First-principles data

GW (G0W0@PBE) run on SnPb3O4 in I4mm, -1.2% biaxial strain in the (001) plane finished: theoretical energy band gap = 1.23 eV
SCAN run on TaMo5 in Cmmm finished: theoretical energy band gap = 0.00 eV
LDA (VWN) run on PbSiSe2Te, ultrathin sheet finished: theoretical energy band gap = 0.00 eV
PBEsol run on Ag3Sb in Pmm2, +2% biaxial strain in the (100) plane finished: theoretical energy band gap = 0.00 eV; vs experimental value: unstrained Ag3Sb (phase not stated): band gap = 0 eV (metallic, no gap)
PBE run on Nb4N5 in I4/m, -1.5% biaxial strain in the (100) plane finished: theoretical energy band gap = 0.00 eV
HSE06@PBE run on SrO2 in I4/mmm finished: theoretical energy band gap = 4.88 eV
HSE06@PBE run on BaSrZr2O6 in Pmm2 finished: theoretical energy band gap = 5.20 eV
PBE run on CoNiSi2Ge2 in R-3m finished: theoretical energy band gap = 0.00 eV
LDA run on NiSe2 in Pa-3, -3% biaxial strain in the (111) plane finished: theoretical energy band gap = 0.00 eV
LDA run on In4Al2P3Sb3 in Cm, +3% biaxial strain in the (001) plane finished: theoretical energy band gap = 0.00 eV
r2SCAN0 run on CdZnAsI in R3m finished: theoretical energy band gap = 1.40 eV
HSE06@PBE run on PbSrHfSnO6 in Pmmm, on the lattice of BaSrHfSnO6 finished: theoretical energy band gap = 4.62 eV
LDA run on Pb2HfZrO6 in P4/mmm finished: theoretical energy band gap = 2.34 eV
LDA run on PbO, ultrathin sheet, +1% biaxial strain in its plane finished: theoretical energy band gap = 2.56 eV
PBEsol run on HfZrO2 in P321 finished: theoretical energy band gap = 0.00 eV
HSE06@PBE run on MgCdGa2Al2O8 in Imm2, +2% uniaxial strain along [100] finished: theoretical energy band gap = 4.39 eV
r²SCAN run on rock-salt BaS finished: theoretical energy band gap = 2.58 eV; vs experimental value: band gap = 3.81 eV (an indirect gap, at an unstated temperature)
PBEsol run on VTi2NbSi8 in Amm2 finished: theoretical energy band gap = 0.00 eV
PBEsol run on Cs2AuAsCl6 in P4/mmm, on the lattice of Cs2AuSbCl6 finished: theoretical energy band gap = 0.00 eV
PBE run on GaAl6 in C2/m finished: theoretical energy band gap = 0.00 eV
SCAN run on LaScB2O6 in R-3, +1.5% uniaxial strain along [11-20] finished: theoretical energy band gap = 5.26 eV
PBE run on CoNi6Cu in P4/mmm, -0.8% uniaxial strain along [001] finished: theoretical energy band gap = 0.00 eV
LAK run on WHf3Se2Te6 in P3m1, on the lattice of WMo3Se2Te6 finished: theoretical energy band gap = 0.00 eV
PBE+D3 run on Cs2Sn2Cl3Br3 in Pmmm finished: theoretical energy band gap = 0.51 eV; vs experimental value: CsSnCl1.5Br1.5 (alloy, Pm-3m): band gap = 2.26 eV (diffuse reflectance)
PBE run on ScBN2 in P3m1 finished: theoretical energy band gap = 2.07 eV
LDA run on LaAu in Cmcm finished: theoretical energy band gap = 0.00 eV
PBE0@PBE run on γ-InSe, +1% uniaxial strain along [0001] finished: theoretical energy band gap = 1.21 eV; vs experimental value: unstrained InSe (γ, R3m): band gap = 1.25 eV (single crystal, 298 K, PL peak energy, exfoliated multilayer flake about 20 nm thick, photoluminescence)
LDA run on WGeSi in Cm, +3% uniaxial strain along [010], other dimensions held finished: theoretical energy band gap = 0.00 eV
LDA run on Na2CO3 in C2/m finished: theoretical energy band gap = 3.86 eV
GW (G0W0@LDA) run on CaTiO3 in P4mm finished: theoretical energy band gap = 4.28 eV; vs experimental value: CaTiO3 (Pnma): band gap = 3.4 eV (n-type)
PBE run on PbCdSeTe in R3m, -1.5% biaxial strain in the (0001) plane (remark: doubtful: the gap is so narrow that the bands may be crossed or inverted) finished: theoretical energy band gap = 0.06 eV
PBE run on Li4SiCS6 in C2 finished: theoretical energy band gap = 1.18 eV